Task: estimate the evGW0@PBEsol result for a 2D form of monoclinic InBr3 (C2/m) (layer count 1).
Answer: calculated E_g^dir 5.991 eV

Task: estimate the r2SCAN+SOC result for a neutral lanthanum monovacancy (V_{La}) in tetragonal La2Rh4AgSb3 (P-4m2) (supercell of 30 atoms).
Answer: density of states within about 0.4 eV of the Fermi energy 0.604 states/eV per atom

Q: What does TM give for a neutral molybdenum-on-tellurium antisite defect (Mo_{Te}) (site 4 of 6) in trigonal TiMo3S2Te6 (P3m1) (supercell of 36 atoms)?
A: The density of states within about 0.4 eV of the Fermi energy is 0.459 states/eV per atom.

Q: What does HSE06 give for the (001) face of orthorhombic Bi2O2S (Pnnm) (9.5 Å thick)?
A: The E_vac − E_VBM is 5.14 eV.

Q: What does vdW-DF-cx give for a zinc-for-nickel substitution (Zn_{Ni}) in tetragonal Na2NiH4 (I4/mmm) (1 in every 9 substituted) (remark: doubtful: it includes the strain energy of another functional's geometry)?
A: The substitution energy is 0.50 eV.

Q: What does HISS give for a neutral hafnium-on-barium antisite defect (Hf_{Ba}) in monoclinic Ba2LaHfO6 (C2/m) (supercell of 30 atoms)?
A: The density of states within about 0.4 eV of the Fermi energy is 0.457 states/eV per atom.

Task: estimate the HSE06 result for the (100) face of tetragonal KNaEuNbO5 (P4/nmm) (8.5 Å thick).
Answer: E_vac − E_CBM 1.69 eV

Task: estimate the vdW-DF2 result for LaAg3In2 (P63/mmc) (remark: doubtful).
Answer: density of states within about 0.4 eV of the Fermi energy 0.396 states/eV per atom

Task: estimate the B1WC result for Si.
Answer: calculated largest gap near E_F 1.245 eV and calculated gap between the highest occupied and lowest unoccupied levels 1.245 eV
Experiment gives it a band gap of 1.1 eV (diamond cubic).

Q: What does optB88-vdW give for triclinic Ti5SiO12 (P1) (remark: doubtful: it includes the strain energy of another functional's geometry)?
A: The mixing energy relative to SiO2 and TiO2 in the C2/c structure is 7.200 meV per atom.

Q: What does HSE06 give for monoclinic ordered In0.6Ga0.4Sb (Cm)?
A: The calculated largest gap near E_F is 0.361 eV and the calculated gap between the highest occupied and lowest unoccupied levels is 0.361 eV.

Q: What does LDA give for a neutral ruthenium monovacancy (V_{Ru}) in orthorhombic ordered RuCl2.5I0.5 (Amm2) (relative to the pure elements, supercell of 32 atoms) (remark: doubtful: it includes the strain energy of another functional's geometry)?
A: The formation enthalpy is 1.77 eV.